Calculated properties

## cubic YSn3
PBE results
atomic volume: 26.4 Å3/atom

## Ni2InSb in P21, no. 4
LDA results
density of states within about 0.2 eV of the Fermi energy: 0.447 states/eV per atom

## Ge4SSeTe2, sheet
PBE results
electron affinity (EA): 3.64 eV

## L12 LaPd3
PBE results
remark: without LO-TO splitting
highest phonon wavenumber at q = 0 (without LO–TO splitting): 147 cm⁻¹

## SiSn3Se8 in Cmmm, no. 65, at 1 GPa
PET-OMAD-S (machine-learned potential) results
atomic volume: 24.6 Å3/atom

## RuIr in Pm-3m, no. 221, on the lattice of RuTa
PBE results
average nearest-neighbor distance: 2.749 angstrom
Ir-site bond length averaged over the 8 nearest neighbours: 2.749 angstrom

## zinc-blende AlAs in F-43m, +3% uniaxial strain along [001]
r2SCAN results
atomic volume: 23.1 Å3/atom
observed: unstrained AlAs (F-43m): volume 22.67 Å³/atom (diffraction)

## B3N2P in Imm2, +1.6% uniaxial strain along [100], other dimensions held
LDA results
elastic strain energy: 3.437 meV per atom
σ (uniaxial, tension positive): 9.231 GPa

## Ga2AlP2As in P3m1, no. 156
PET-MAD-S 1.6 (machine-learned potential) results
K0: 74 GPa

## Sn2PtTe3S2Se in P3m1, no. 156
LDA results
atomic volume: 24.0 Å3/atom

## CoNi2Si6 in I4/mmm, no. 139, +4.5% shear strain between [001] and [100]
GFN1-xTB (tight binding) results
remark: doubtful: this method may have relaxed the cell to another structure than the given one
elastic strain energy: 0.304 meV per atom
shear stress component: 2.020 GPa

## BiSBr, sheet, -1.5% biaxial strain in its plane
PBEsol results
electron affinity (EA): 4.87 eV

## LaAgVO4 in P4/nmm, no. 129
r2SCAN results
maximum local spin moment: 0.920 Bohr magnetons

## ZrSiH3 in Cmcm, no. 63
PW91 results
density of states within about 0.2 eV of the Fermi energy: 0.165 states/eV per atom

## AgCuAl2 in P-3m1, no. 164
PBEsol results
density of states within about 0.2 eV of the Fermi energy: 0.385 states/eV per atom
mean magnitude of the group velocity on the Fermi surface: 10.10 10⁵ m/s

## TiNiSi4 in F222
PBEsol results
formation energy from the elements: -0.30 eV/atom